[GW (G₀W₀@PBE)] w-boron nitride, -1% (101̄0) biaxial strain: computed minimum direct band gap = 10.27 eV [expt.: BN (hexagonal (layered), P63/mmc): smallest direct gap = 6.42 eV (film, 300 K, photocurrent excitation spectroscopy)]
[DFT-LDA] ZnI₂ (zinc diiodide) (space group #166): computed minimum direct band gap = 1.679 eV [expt.: ZnI2 (I41/acd): band gap = 4.75 eV]
[GGA-PBEsol] ordered W₀.₅Mo₀.₅O₃ (space group #99): computed minimum direct band gap = 0.161 eV
[HSE06@PBE] cubic RbCdF3 (space group Pm-3m), +0.75% shear strain between [001] and [110]: computed minimum direct band gap = 6.920 eV
[GGA-PBEsol] HfO₅W (space group #107), pressurized to 3 GPa: computed minimum direct band gap = 1.537 eV
[DFT-LDA] AlGaLu₂O₆ (space group #146): computed minimum direct band gap = 4.102 eV
[HSE06@PBE] Ge₂N₈Si₃Sn (space group #6), +2.4% (001) biaxial strain, out-of-plane dimension fixed: computed minimum direct band gap = 3.767 eV
[HSE] ordered Ga₀.₇₅Al₀.₂₅N (space group #156): computed minimum direct band gap = 3.630 eV [expt.: Ga0.75Al0.25N (alloy, P63mc): band gap = 3.95 eV (film, 106 nm, 300 K, spectroscopic ellipsometry)]
[HSE06@PBE] ordered ZnSe₀.₅Te₀.₅ (space group #156): computed minimum direct band gap = 1.214 eV [expt.: ZnSe0.5Te0.5 (alloy, F-43m): band gap = 2.3 eV]
[PBE+U] Ba₂CaO₁₂SrTi₄ (space group #139): computed minimum direct band gap = 2.313 eV
[GGA-PBE] 8H-SiC (space group P63mc), -0.5% uniaxial strain along [1-100]: computed minimum direct band gap = 2.847 eV [expt.: unstrained SiC (cubic, F-43m): smallest direct gap = 6.0 eV (300 K)]
[rev-vdW-DF2] CO2 (space group P6422): computed minimum direct band gap = 6.116 eV